[MACE-MPA-0 (machine-learned potential)] tetragonal ordered Ga0.25Al0.75Te [I-42m]: ΔH_f = -0.1 eV/atom
[GW (G0W0@PBE)] alpha-GaN: calculated bandgap energy = 3.3 eV [measured: band gap = 3.5 eV (wurtzite, 300 K)]
[PBE] cubic ZrO2 [Fm-3m], at 6 GPa: hole eff. mass (directional harmonic avg.) = 0.707 m₀
[PBEsol] orthorhombic WSnS4 [Imma], -3% biaxial strain in the (001) plane: unit-cell edge length a = 6.451 Å, b-axis lattice constant = 7.330 Å, c = 10.89 Å, mass per unit volume = 5.557 g/cm³, average nearest-neighbor distance ⟨d_NN⟩ = 2.421 Å, smallest first-neighbour distance of sulfur = 2.368 Å
[LDA] tetragonal LiAlO2 [P4_12_12], +1.6% biaxial strain in the (001) plane: average electronic part of the relative permittivity = 2.772, isotropically averaged refractive index n(λ → ∞) = 1.665, extraordinary minus ordinary refractive index = -0.023 [measured: unstrained LiAlO2 (γ, P41212): refractive index = 1.6197 (single crystal, at 633 nm, in the basal plane)]
[PBEsol] rhombohedral MgSnO3 [R3c], at 5 GPa: enthalpy relative to the R32 phase = -15.84 meV atom⁻¹
[LDA] chalcopyrite MgSiP2: hole eff. mass (directional harmonic avg.) = 0.317 m₀
[PET-OMAD-S+D3(BJ) (machine-learned potential)] rhombohedral HfSi3C4 [R3m] (remark: without LO-TO splitting): highest optical phonon frequency at Γ = 915 cm⁻¹
[EAM (force field)] PtPdAu2 [P2/m], +1.5% uniaxial strain along [001]: atomic volume = 16 Å³ per atom
[SevenNet-0 (machine-learned potential)] monoclinic Pt3NiGe2Si2 [Pm], +1.5% shear strain between [010] and [100]: strain energy E_s = 0.318 meV atom⁻¹, shearing stress = 0.441 GPa
[r2SCAN] tetragonal NbH [I4/mmm], -1.5% biaxial strain in the (001) plane: unit-cell edge length a = 3.159 Å, c = 3.975 Å, mass per unit volume = 7.860 g/cm³, average nearest-neighbor distance ⟨d_NN⟩ = 1.988 Å, smallest first-neighbour distance of hydrogen = 1.988 Å, longest H–X distance (X = first-shell neighbor) = 1.988 Å [measured: unstrained NbH (phase not stated): density = 7.6 g/cm³]
[MACE-MPA-0+D3(BJ) (machine-learned potential)] orthorhombic ScHO2 [Cmc2_1]: atomic volume = 10 Å³ per atom
[PBEsol] tetragonal Ce3Hg [I4/mmm]: unit-cell edge length a = 4.590 Å, c = 9.405 Å, mass per unit volume = 10.41 g/cm³, average nearest-neighbor distance ⟨d_NN⟩ = 3.246 Å
[PBEsol] NbSiC2 [R3m]: atomic volume = 12 Å³ per atom
[PBE+D3(BJ)] rhombohedral NaHF2 [R-3m], -1.2% uniaxial strain along [0001] (remark: doubtful; without LO-TO splitting): highest optical phonon frequency at Γ = 1672 cm⁻¹ [measured: unstrained NaHF2 (R-3m): highest zone-centre phonon = 1500 cm⁻¹ (A2u, HF2 asymmetric stretch, broad band, vibrational and neutron spectroscopy)]
[LDA] trigonal MnTaPSb [P3m1], at 2 GPa: density of electronic states g(E) within roughly 0.2 eV on either side of the Fermi level = 0.444 states/eV per atom, mean magnitude of the group velocity on the Fermi surface = 2.965 10⁵ m/s, spin polarization ratio near the Fermi energy = -17.54 %, largest single-site spin moment (m_max) = 1.795 μB
[LDA] monoclinic TiTaVSi6 [P2]: atomic volume = 13 Å³ per atom
[PBE] monoclinic Mn2OS [P2_1/m], -2.4% biaxial strain in the (100) plane: largest single-site spin moment (m_max) = 4.043 μB
[optB88-vdW] SrTi2HfO6 [R32]: magnetization M = 0.2 μB per atom
[non-SCC DFTB (tight binding)] β-cristobalite SiO2 [Fd-3m], -2.4% uniaxial strain along [111]: atomic volume = 16 Å³ per atom [measured: unstrained SiO2 (Fd-3m): volume = 15.04 Å³/atom (diffraction)]
[GFN1-xTB (tight binding)] rhombohedral Bi2Se3 (remark: without LO-TO splitting): highest optical phonon frequency at Γ = 208 cm⁻¹ [measured: highest zone-centre phonon = 180 cm⁻¹ (bulk A1g(2) mode, cooled in He-flow cryostat, Raman scattering)]
[CHGNet 0.3.0 (machine-learned potential)] CsMoF3 [Pm-3m]: longitudinal sound speed in the polycrystalline material = 4.488 km/s, shear sound speed (polycrystalline) = 2.042 km/s, Debye temperature (elastic) = 254.0 K
[PBE] rhombohedral Na2TaAsO6 [R-3]: mass per unit volume = 6.043 g/cm³, average nearest-neighbor distance ⟨d_NN⟩ = 1.974 Å, unit-cell edge length a = 5.362 Å, c = 13.17 Å, mean first-shell distance at the Na site = 2.501 Å
[optB88-vdW] A15 Nb3Pt [Pm-3n], +2% biaxial strain in the (001) plane: density of electronic states g(E) within roughly 0.2 eV on either side of the Fermi level = 1.278 states/eV per atom